DFT results

Crystal  Space group  Case  experiment  Theory  Remark  Result
Cd4MgSSe4  No. 44  -  -  r2SCAN  -  unit-cell parameter a 4.279 angstrom; unit cell dimension b 4.288 angstrom; c lattice constant 30.03 angstrom; density 4.954 g/cc; average nearest-neighbor distance ⟨dNN⟩ 2.599 angstrom
wurtsalt ZnZrN2  P3m1  at 2.5 GPa  -  r2SCAN  -  unit-cell parameter a 3.268 angstrom; c lattice constant 5.259 angstrom; density 6.303 g/cc; average nearest-neighbor distance ⟨dNN⟩ 2.029 angstrom; shortest bond length from N to its first coordination sphere 1.930 angstrom; longest N–neighbour distance in the first coordination sphere 2.325 angstrom
ScTaO4  I-4m2  -0.75% uniaxial strain along [001]  -  r2SCAN  -  unit-cell parameter a 3.940 angstrom; c lattice constant 10.20 angstrom; density 6.080 g/cc; average nearest-neighbor distance ⟨dNN⟩ 1.992 angstrom; shortest bond length from Sc to its first coordination sphere 2.054 angstrom; longest Sc–neighbour distance in the first coordination sphere 2.235 angstrom
Ge3La2Pt  No. 25  -  -  r2SCAN  -  unit-cell parameter a 4.309 angstrom; unit cell dimension b 4.427 angstrom; c lattice constant 7.330 angstrom; density 8.202 g/cc; average nearest-neighbor distance ⟨dNN⟩ 2.723 angstrom; mean nearest-neighbour (NN) distance of germanium for a coordination number of 3 2.509 angstrom
ordered Sn0.4Si0.1Ge0.5  No. 160  P = 1 GPa  -  r2SCAN  -  unit-cell parameter a 4.224 angstrom; c lattice constant 52.11 angstrom; density 5.359 g/cc; average nearest-neighbor distance ⟨dNN⟩ 2.526 angstrom; shortest bond length from Ge to its first coordination sphere 2.391 angstrom; longest Ge–neighbour distance in the first coordination sphere 2.607 angstrom
Mo2NbSe2Te4  No. 156  biaxially strained by -1.5% in the (0001) plane  -  r²SCAN+rVV10  -  unit-cell parameter a 3.460 angstrom; c lattice constant 21.36 angstrom; density 7.145 g/cc; average nearest-neighbor distance ⟨dNN⟩ 2.672 angstrom; shortest bond length from Se to its first coordination sphere 2.600 angstrom; longest Se–neighbour distance in the first coordination sphere 2.601 angstrom
scheelite-type SrMoO4  I41/a  -  a = 5.4 Å (powder XRD), density 4.662 g/cm³ (scheelite)  r2SCAN  -  unit-cell parameter a 5.411 angstrom; c lattice constant 11.98 angstrom; density 4.686 g/cc; average nearest-neighbor distance ⟨dNN⟩ 1.909 angstrom; shortest bond length from Mo to its first coordination sphere 1.774 angstrom; longest Mo–neighbour distance in the first coordination sphere 1.774 angstrom
CaMgO6WY  No. 8  -  -  r2SCAN  -  unit-cell parameter a 9.482 angstrom; unit cell dimension b 5.814 angstrom; c lattice constant 5.447 angstrom; density 5.758 g/cc; average nearest-neighbor distance ⟨dNN⟩ 2.029 angstrom; conventional unit-cell parameter β 123.7 degrees
CdO3Sr2  No. 139  P = 8 GPa  -  PBEsol  -  unit-cell parameter a 3.473 angstrom; c lattice constant 14.42 angstrom; density 6.408 g/cc; average nearest-neighbor distance ⟨dNN⟩ 2.330 angstrom; shortest bond length from Cd to its first coordination sphere 2.325 angstrom; longest Cd–neighbour distance in the first coordination sphere 2.456 angstrom
Al2Cu2S2SeTe  No. 1  -  -  r2SCAN  -  unit-cell parameter a 5.552 angstrom; unit cell dimension b 5.558 angstrom; c lattice constant 6.702 angstrom; density 4.427 g/cc; average nearest-neighbor distance ⟨dNN⟩ 2.338 angstrom
TiTaMoRu  P4mm  -  -  r2SCAN  -  unit-cell parameter a 3.144 angstrom; c lattice constant 6.333 angstrom; density 11.30 g/cc; average nearest-neighbor distance ⟨dNN⟩ 2.721 angstrom
ordered GaP0.5As0.5  No. 156  -  -  r2SCAN  -  unit-cell parameter a 3.917 angstrom; c lattice constant 6.463 angstrom; density 4.745 g/cc; average nearest-neighbor distance ⟨dNN⟩ 2.388 angstrom
PbSe2Sn  No. 123  biaxially strained by -1.6% in the (001) plane  -  r2SCAN  -  unit-cell parameter a 4.248 angstrom; c lattice constant 6.120 angstrom; density 7.275 g/cc; average nearest-neighbor distance ⟨dNN⟩ 3.004 angstrom; shortest bond length from Pb to its first coordination sphere 3.004 angstrom; longest Pb–neighbour distance in the first coordination sphere 3.060 angstrom
VTiSiC3  P3m1  -  -  r2SCAN  -  unit-cell parameter a 3.161 angstrom; c lattice constant 8.029 angstrom; density 3.893 g/cc; average nearest-neighbor distance ⟨dNN⟩ 1.924 angstrom; shortest bond length from Ti to its first coordination sphere 2.003 angstrom; longest Ti–neighbour distance in the first coordination sphere 2.111 angstrom
magnesium tetraphosphide (MgP4)  No. 14  -  a = 5.144, b = 5.085, c = 7.526 Å (on the paper's own axes), density 2.56 g/cm³ (CdP4 type, powder, directly measured density)  HSE06  -  unit-cell parameter a 5.159 angstrom; unit cell dimension b 5.080 angstrom; c lattice constant 7.525 angstrom; density 2.524 g/cc; average nearest-neighbor distance ⟨dNN⟩ 2.261 angstrom; conventional unit-cell parameter β 98.49 degrees
ordered Cd0.2Zn0.8O  No. 160  -  -  HSE06  -  unit-cell parameter a 3.291 angstrom; c lattice constant 40.69 angstrom; density 5.923 g/cc; average nearest-neighbor distance ⟨dNN⟩ 1.987 angstrom; shortest bond length from O to its first coordination sphere 1.954 angstrom; longest O–neighbour distance in the first coordination sphere 2.202 angstrom
o-hafnium dioxide  No. 29  biaxially strained by -3% in the (001) plane  unstrained HfO2 (phase not stated): density 10.108 g/cm³ (X-ray diffraction)  r2SCAN  -  unit-cell parameter a 5.089 angstrom; unit cell dimension b 4.880 angstrom; c lattice constant 5.161 angstrom; density 10.91 g/cc; average nearest-neighbor distance ⟨dNN⟩ 2.035 angstrom; shortest bond length from Hf to its first coordination sphere 2.003 angstrom
SnS2  I-42d  -  SnS2 (α): density 4.5 g/cm³  r2SCAN  -  unit-cell parameter a 5.924 angstrom; c lattice constant 9.895 angstrom; density 3.497 g/cc; average nearest-neighbor distance ⟨dNN⟩ 2.411 angstrom; mean nearest-neighbour (NN) distance of tin for a coordination number of 4 2.411 angstrom
Al3AsGa2P4  No. 44  P = 8 GPa  -  HSE06  -  unit-cell parameter a 3.798 angstrom; unit cell dimension b 3.799 angstrom; c lattice constant 26.83 angstrom; density 3.596 g/cc; average nearest-neighbor distance ⟨dNN⟩ 2.319 angstrom; shortest bond length from P to its first coordination sphere 2.312 angstrom
CuPS3  P42/mnm  -  a = 5.256, c = 15.066 Å (X-ray diffraction)  r2SCAN  -  unit-cell parameter a 5.318 angstrom; c lattice constant 14.91 angstrom; density 3.005 g/cc; average nearest-neighbor distance ⟨dNN⟩ 2.094 angstrom; shortest bond length from Cu to its first coordination sphere 2.284 angstrom; longest Cu–neighbour distance in the first coordination sphere 2.284 angstrom
Ga2Al3P3Sb2  R3m  -  -  r2SCAN  -  unit-cell parameter a 4.058 angstrom; c lattice constant 49.91 angstrom; density 3.898 g/cc; average nearest-neighbor distance ⟨dNN⟩ 2.437 angstrom
Ag2Ba3Mg  No. 123  -  -  r2SCAN  -  unit-cell parameter a 4.139 angstrom; c lattice constant 12.78 angstrom; density 4.945 g/cc; average nearest-neighbor distance ⟨dNN⟩ 3.573 angstrom; mean nearest-neighbour (NN) distance of barium for a coordination number of 13 3.808 angstrom
AuCu2PdPt  No. 8  -  -  r2SCAN  -  unit-cell parameter a 8.357 angstrom; unit cell dimension b 3.925 angstrom; c lattice constant 5.841 angstrom; density 14.58 g/cc; average nearest-neighbor distance ⟨dNN⟩ 2.627 angstrom; conventional unit-cell parameter β 131.9 degrees
S2Se2TeZn5  No. 160  -  -  r2SCAN  -  unit-cell parameter a 3.992 angstrom; c lattice constant 49.00 angstrom; density 4.983 g/cc; average nearest-neighbor distance ⟨dNN⟩ 2.403 angstrom
Mg6O7Zn  No. 166  -  -  r2SCAN  -  unit-cell parameter a 2.975 angstrom; c lattice constant 50.99 angstrom; density 4.118 g/cc; average nearest-neighbor distance ⟨dNN⟩ 2.099 angstrom; shortest bond length from O to its first coordination sphere 2.086 angstrom; longest O–neighbour distance in the first coordination sphere 2.134 angstrom
Ag2HgSe3SiTe  No. 8  -  -  r2SCAN  -  unit-cell parameter a 8.532 angstrom; unit cell dimension b 8.375 angstrom; c lattice constant 7.359 angstrom; density 6.188 g/cc; average nearest-neighbor distance ⟨dNN⟩ 2.462 angstrom; conventional unit-cell parameter β 124.4 degrees
Cl6IrNaRb2  No. 225  -  -  r2SCAN  -  unit-cell parameter a 10.14 angstrom; density 3.812 g/cc; average nearest-neighbor distance ⟨dNN⟩ 2.640 angstrom; mean nearest-neighbour (NN) distance of rubidium for a coordination number of 12 3.591 angstrom
AlAsSZn  No. 160  biaxially strained by -2.4% in the (0001) plane  -  r2SCAN  -  unit-cell parameter a 3.836 angstrom; c lattice constant 19.31 angstrom; density 4.035 g/cc; average nearest-neighbor distance ⟨dNN⟩ 2.339 angstrom; shortest bond length from S to its first coordination sphere 2.301 angstrom; longest S–neighbour distance in the first coordination sphere 2.376 angstrom
BiSTe  No. 12  +3.6% axial strain in the [010] direction  -  PBEsol  -  unit-cell parameter a 14.80 angstrom; unit cell dimension b 4.396 angstrom; c lattice constant 5.660 angstrom; density 6.683 g/cc; average nearest-neighbor distance ⟨dNN⟩ 2.727 angstrom; shortest bond length from S to its first coordination sphere 2.686 angstrom
Yb2ScInO  P4/mmm  -  -  PBEsol  doubtful  unit-cell parameter a 4.683 angstrom; c lattice constant 4.467 angstrom
As2Ba3Br3PSr3  No. 8  biaxially strained by +3.6% in the (010) plane  -  r2SCAN  -  unit-cell parameter a 8.319 angstrom; unit cell dimension b 13.62 angstrom; c lattice constant 8.400 angstrom; density 4.050 g/cc; average nearest-neighbor distance ⟨dNN⟩ 3.189 angstrom; shortest bond length from Ba to its first coordination sphere 3.170 angstrom
MgOY3  No. 221  -  -  PBEsol  -  unit-cell parameter a 4.777 angstrom; density 4.676 g/cc; average nearest-neighbor distance ⟨dNN⟩ 2.587 angstrom